Simulation summary

formula	symmetry	system	method	remark	result	expt.
HfSiO4	F-43m	-	GGA-PBE	-	cell volume per atom 23.1 A^3/atom	HfSiO4 (I41/amd): volume 10.73 Å³/atom (diffraction)
TiFeIr2B2	Amm2	-	GGA-PBE	-	maximum local spin moment 1.110 Bohr magnetons	-
Al₂PAs	R3m, No. 160	-	GGA-PBE	-	min. optical phonon freq. at Γ (imag. as negative) 90.36 cm-1	-
Co2Ni3Si10	R-3m	+1.6% biaxial strain in the (0001) plane	GGA-PBEsol	-	cell parameter a 3.834 Å; c 45.94 Å; calculated density 4.896 g cm⁻³; mean NN distance 2.292 Å; shortest Ni nearest-neighbour distance 2.302 Å; largest Ni–ligand distance in the first coordination shell 2.392 Å	-
ScGaAl2O6	R3	-	GGA-PBE	without LO-TO splitting	top zone-centre optical mode 675 cm-1	-
HgZnS₂	P3m1, No. 156	-	GGA-PBE	-	bulk modulus K 57 GPa	-
HfPtSe4	P2/m	-	GGA-PBE	doubtful: it includes the strain energy of another functional's geometry	formation enthalpy -0.79 eV atom⁻¹	-
Mo₆IrPt	Pm3̄, No. 200	shear strain of +2.25% between the [110] and [001] directions	GGA-PBE	-	mean NN distance 2.562 Å; shortest Ir nearest-neighbour distance 2.779 Å; largest Ir–ligand distance in the first coordination shell 2.807 Å	-
alpha′-Ag₃In	-	-	r²SCAN	doubtful	mean Fermi velocity ⟨v_F⟩ 13.05 10⁵ m/s	-
Ti₂Mo₂CN	Imm2, No. 44	(100) plane strained biaxially by -1.6%	PET-OMat-S (machine-learned potential)	-	cell volume per atom 12.4 A^3/atom	-
IrCo₇	P6̄m2, No. 187	(0001) plane strained biaxially by +3%	GGA-PBEsol	-	cell volume per atom 11.5 A^3/atom	-
κ-Fe₃AlC	-	-	rev-vdW-DF2	without LO-TO splitting	top zone-centre optical mode 692 cm-1	-
spinel AlV₂O₄	Fd3̄m, No. 227	initial structure: Fd-3m	r²SCAN+rVV10	-	formation enthalpy -2.85 eV atom⁻¹	-
VMoSSe₃	P3m1, No. 156	-	PBE+D3(BJ)	-	electronic DOS in a window of about ±0.2 eV centered on the Fermi energy 0.232 states/eV per atom; electron spin polarization in an energy window around E_F -23.58 %; maximum local spin moment 0.833 Bohr magnetons	-
InAlN₂	P4̄m2, No. 115	using the GaAlN₂ cell parameters	GGA-PBEsol	-	direction-averaged hole mass m_h (harmonic mean) 0.462 m₀; Voigt–Reuss–Hill shear modulus 59.93 GPa; aggregate Young's modulus Y (VRH) 168.8 GPa; c11 440.0 GPa; c12 201.9 GPa	-
HfZrN₂	P6̄m2, No. 187	(101̄0) plane strained biaxially by +2.25%	GGA-PBEsol	-	computed band gap 0.00 eV	-